First-principles data

NiAs₂O₆ (space group P-31m) (-1% biaxial strain in the (0001) plane) was studied in PW91, where its largest spin moment on one atom equals 1.644 μB. When unstrained NiAs2O6 (P-31m) is measured, the ordered moment is 2.11 μB (for Ni, neutron powder diffraction).
La₄Co₂InGe₄ (space group C2/m) was studied in GGA-PBE, where its largest spin moment on one atom equals 0.810 μB.
Within PBE0, Cu₂FeSiTe₄ (space group Fmm2) (+1.6% biaxial strain in the (001) plane) is found to have a largest spin moment on one atom of 3.415 μB.
NbW₃CrN₅ (space group P3m1) (-1.5% biaxial strain in the (0001) plane) was studied in GGA-PBEsol (remark: doubtful), where its largest spin moment on one atom equals 0.431 μB.